B2 MnPd (Pm-3m): theory against experiment

Lattice constant a: calculated: DFT (PBEsol) 3.05 Å; DFT (PBE) 3.107 Å; DFT (r2SCAN) 3.108 Å | experiment: 3.16 Å (β, CsCl type, approximate); 3.15 Å (diffraction)
Volume: calculated: PET-OMat-S (machine-learned potential) 15.21 Å³/atom; DFT (PBEsol) 14.19 Å³/atom; SevenNet-0 (machine-learned potential) 15.3 Å³/atom; RPBE 15.58 Å³/atom; PW91 14.99 Å³/atom; DFT (r2SCAN) 15.01 Å³/atom; DFT (PBE) 15 Å³/atom; WC 14.4 Å³/atom; DFT-LDA 13.62 Å³/atom | experiment: 15.63 Å³/atom (diffraction)